Computed values

According to PET-OMAD-S (machine-learned potential), MgSiN2 [P3m1] has a C44 of 64.22 GPa, an isotropic Poisson ratio (VRH) of 0.271, a polycrystalline longitudinal sound velocity of 9.387 km s⁻¹, a polycrystalline transverse sound velocity of 5.263 km s⁻¹ and a ΘD (elastic) of 786.8 K. Experiment gives MgSiN2 (Pna21) a Poisson's ratio of 0.246 (powder), a longitudinal speed of sound of 10.33 km/s (polycrystal), a transverse speed of sound of 5.99 km/s (polycrystal) and a Debye temperature of 900 K (polycrystal, from elastic constants).
At the MACE-MPA-0 (machine-learned potential) level, ScGaAs2O8 [P-4] shows a C44 of 10.08 GPa.
According to GGA-PBE, MgCu2Se2 [P-4m2] (remark: doubtful) has a C44 of 22.71 GPa, an isotropic Poisson ratio (VRH) of 0.344, a polycrystalline longitudinal sound velocity of 4.098 km s⁻¹, a polycrystalline transverse sound velocity of 1.997 km s⁻¹ and a ΘD (elastic) of 245.0 K.
At the MACE-MPA-0 (machine-learned potential) level, Rb4IrAuC4 [P-3m1] shows a C44 of 4.48 GPa.
According to PET-OMat-S (machine-learned potential), AuSbSn2 [P-3m1] has a C44 of 13.08 GPa, an isotropic Poisson ratio (VRH) of 0.419, a polycrystalline longitudinal sound velocity of 2.379 km s⁻¹, a polycrystalline transverse sound velocity of 0.888 km s⁻¹ and a ΘD (elastic) of 99.26 K.
At the revPBE level, TlPbI3 [Pm-3m] shows a C44 of 2.29 GPa and an isotropic Poisson ratio (VRH) of 0.329.
At the GGA-PBE level, rock salt ZrN shows a C44 of 117.1 GPa, an isotropic Poisson ratio (VRH) of 0.254, a polycrystalline longitudinal sound velocity of 7.912 km s⁻¹, a polycrystalline transverse sound velocity of 4.545 km s⁻¹ and a ΘD (elastic) of 651.7 K. Experimentally, it has a C44 of 138 GPa (rock salt), a Poisson's ratio of 0.22 (sound velocity) and a Debye temperature of 515 K (calorimetric).
At the PET-OMat-S+D3(BJ) (machine-learned potential) level, In2PAs [P3m1] shows a C44 of 23.01 GPa, an isotropic Poisson ratio (VRH) of 0.296, an empirically estimated Vickers hardness of 4.133 GPa, a polycrystalline longitudinal sound velocity of 4.279 km s⁻¹, a polycrystalline transverse sound velocity of 2.305 km s⁻¹ and a ΘD (elastic) of 255.2 K.
According to SevenNet-l3i5 (machine-learned potential), MgCdZn2Te4 [P3m1] has a C44 of 13.01 GPa.
According to PET-MAD-S 1.6 (machine-learned potential), chalcopyrite AgGaSe2 has a C44 of 22.04 GPa, an isotropic Poisson ratio (VRH) of 0.354, a polycrystalline longitudinal sound velocity of 3.686 km s⁻¹, a polycrystalline transverse sound velocity of 1.754 km s⁻¹ and a ΘD (elastic) of 201.2 K. In the lab, AgGaSe2 (I-42d) shows a C44 of 21.2 GPa (inelastic neutron scattering) and a Debye temperature of 156 K (chalcopyrite).
At the MACE-MPA-0+D3(BJ) (machine-learned potential) level, BAs [P63mc] (on the lattice of BP) shows a C44 of 69.13 GPa.
At the MACE-MPA-0 (machine-learned potential) level, In8P2As3Sb3 [P3m1] shows a C44 of 17.92 GPa, an isotropic Poisson ratio (VRH) of 0.321, an empirically estimated Vickers hardness of 2.962 GPa, a polycrystalline longitudinal sound velocity of 3.771 km s⁻¹, a polycrystalline transverse sound velocity of 1.938 km s⁻¹ and a ΘD (elastic) of 205.2 K.